Calculated properties

compound  symmetry  case  observed  functional  remark  result
P₂PbSi  #122  in the unit cell of CdSiP₂  -  PBEsol  -  density of states within about 0.2 eV of the Fermi level 0.302 states/eV per atom
Cs2HfI3Cl3  Fmm2  -  -  HSE06  -  calculated smallest direct gap 3.433 eV
C₁₈H₁₀F₂N₂O₄  #2  under 2 GPa pressure  C18H10F2N2O4 (P-1) at ambient pressure: volume 10.92 Å³/atom (293 K, diffraction)  r2SCAN+D3(BJ)  -  volume 9.0 Å³ per atom
hcp Ta  P63/mmc  -  Ta (P-421m): volume 18.41 Å³/atom (diffraction)  rMS-RPBEl  -  volume 18.3 Å³ per atom
corundum-type In2O3  R-3c  -  In2O3 (Ia-3): electron mass 0.3 m_e (crystalline)  EV93  -  mean electron mass 0.19 electron masses
Li₅PSe  #123  -  -  MACE-MPA-0 (machine-learned potential)  -  bulk modulus 42 GPa
HgLiPtV  #216  -  -  PET-OMat-S+D3(BJ) (machine-learned potential)  -  bulk modulus 144 GPa
Al₄As₄SZn  #160  -  -  PBEsol  -  volume 22.2 Å³ per atom
Be₃S₄Te₂Zn₃  #156  biaxially strained by +1.5% in the (0001) plane, cell otherwise fixed  -  r2SCAN  -  calculated smallest direct gap 1.808 eV
Sn3PtS7Te  R3m  -  -  r2SCAN  -  energy of formation -0.42 eV per atom
C₃In₃Sc  #194  -  -  PBEsol  -  hole mass (harmonic mean over directions) 0.178 m_e; shear modulus (Hill average) 73.79 GPa; Young's modulus (Hill average) 185.0 GPa; elastic constant C11 257.7 GPa; elastic constant C12 112.7 GPa
CaMgAg3AuIn2  R3m  R3m order with 50% unlike pairs  -  LDA  doubtful: it includes the strain energy of another functional's geometry  energy relative to the Cm order -6.370 meV/atom
Ni₂W  #139  -  -  r2SCAN+rVV10  -  volume 12.1 Å³ per atom
Ag₈In₃Sn  #160  +3% [0001] uniaxial strain  -  HSE12  -  calculated band gap 0.00 eV
O₆PbSn₂Sr  #132  -  -  PBEsol  -  mean electron mass 0.53 electron masses
Fe₃Sn  #223  -  Fe3Sn (P63/mmc): saturation moment per atom 1.7 μB (single crystal, 2 K, SQUID magnetometry)  v2-sregTM  -  net moment 1.95 μB per atom
Ni2CoGaO6  R3  +2% biaxial strain in the (0001) plane  -  PBEsol  -  net moment 0.20 μB per atom
C₄H₁₀Cl₂N₁₀Zn  #15  +1.2% biaxial strain parallel to (001)  -  rVV10  -  calculated smallest direct gap 4.188 eV
CdCuMg₃Si₂Zn₂  #38  -  -  r2SCAN  -  density of states within about 0.2 eV of the Fermi level 0.291 states/eV per atom
Au₆InSb  #139  -  -  LDA  -  density of states within about 0.2 eV of the Fermi level 0.295 states/eV per atom
Mo₃S₇TeV  #6  -  -  r2SCAN+D3(BJ)  -  density of states within about 0.4 eV of the Fermi level 0.340 states/eV per atom
Ag₈Co  #139  -  -  PET-OMat-S (machine-learned potential)  -  shear modulus (Hill average) 22.54 GPa; Young's modulus (Hill average) 62.44 GPa; elastic constant C11 129.6 GPa; elastic constant C12 57.94 GPa; elastic constant C13 83.68 GPa; elastic constant C33 105.1 GPa
FeP₂Ru  #11  -  -  PET-OMat-S (machine-learned potential)  -  lowest optical phonon at the zone centre (negative if imaginary) 128.1 cm⁻¹
NiRuSi  #129  -  -  PET-OMat-S (machine-learned potential)  without LO-TO splitting  top optical phonon 421 cm⁻¹